Cr<sub>3</sub>Al (Pm-3n, cubic) was studied in LDA, where its density of states within about 0.4 eV of the Fermi level equals 0.630 states/eV per atom.
Within r2SCAN+rVV10, Sn substituting for Si in ZnSiO3 (Ibam) (1 in 8) (remark: doubtful: the cell isn't fully relaxed) is found to have a substitution energy of 4.92 eV.
Pb substituting for Li (site 2 of 2) in Li3AlGa2O6 (C2/m) (1 in 12) was studied in AM05 (remark: doubtful: it includes the strain energy of another functional's geometry), where its substitution energy equals 7.40 eV.
A (110)-oriented surface of FeCr<sub>2</sub>Se<sub>4</sub> (C2/m, monoclinic) (10.2 Å thin film) was studied in r2SCAN (remark: doubtful: it includes the strain energy of another functional's geometry), where its surface energy equals 0.60 J/m².
Within TM, Sc<sub>4</sub>PdGa<sub>3</sub> (P4/mmm, tetragonal) is found to have a density of states within about 0.4 eV of the Fermi level of 0.569 states/eV per atom.
The (100) surface of CoPtPdNi (I-4m2) (5.6 Å film) was studied in vdW-DF-cx, where its magnetic moment equals 0.90 μB per atom.
The (010) surface of Rb5H3Cl2 (C2/m) (8.7 Å film) was studied in vdW-DF-cx (remark: doubtful: the cells may differ in a second way, such as a distortion that only some of them made, so their differences needn't come from the stated change), where its ionization energy equals 3.24 eV.
Within HSE06, Co<sub>8</sub>Au (I4/mmm, tetragonal) is found to have a density of states within about 0.2 eV of the Fermi level of 0.324 states/eV per atom, a spin polarisation near the Fermi level of -41.64 % and a largest spin moment on one atom of 2.013 μB.
Within r2SCAN, ReW2TaSe8 (#25) is found to have a spin polarisation near the Fermi level of 6.56 % and a largest spin moment on one atom of 0.444 μB.
YLuO<sub>3</sub> (R3c, rhombohedral) was studied in r2SCAN (remark: doubtful), where its hole mass (harmonic mean over directions) equals 2.499 m_e.
Within PBEsol, the point defect Se<sub>Te</sub>[0] in SnGeSeTe (Pm, monoclinic) (32-atom simulation cell) is found to have a mean outward shift of the defect site's first shell of neighbours of -0.074 Å and a largest shift of a host atom of 0.160 Å.
A (11-20)-oriented surface of GdTlSe<sub>2</sub> (R-3m, rhombohedral) (8.3 Å thin film) was studied in PBEsol, where its surface energy equals 0.60 J/m².
A (10-10) film of NaSrBi (about 7 Å thick (on the ordered crystal's own axes), with Ca for the outermost Sr) was studied in PBEsol, where its theoretical band gap equals 0.26 eV.
A (010) film of Rh3CuZn2 (about 13 Å thick ({110} on the underlying cubic axes), with Au for the outermost Cu) was studied in PBEsol, where its mean distance to the nearest neighbour equals 2.564 Å, its height between the outermost atoms equals 11.24 Å and its distance from a replaced site to the nearest atom of the rest of the film equals 2.667 Å.
As measured, undoped CdGeAs2 (I-42d) has a band gap of 0.53 eV. Within N12-SX, the point defect Se<sub>Ge</sub> in chalcopyrite cadmium germanium arsenide (12.5% Se doping) is found to have a theoretical widest gap near the Fermi level of 0.305 eV and a theoretical gap between filled and empty levels of 0.305 eV.
Within r2SCAN, SrPd<sub>2</sub>Al (P6<sub>3</sub>/mmc, hexagonal) is found to have a lattice constant a of 4.347 Å, a lattice constant c of 10.79 Å, a density of 6.161 g/cm³, a mean distance to the nearest neighbour of 2.741 Å and a shortest distance between two atoms of 2.570 Å.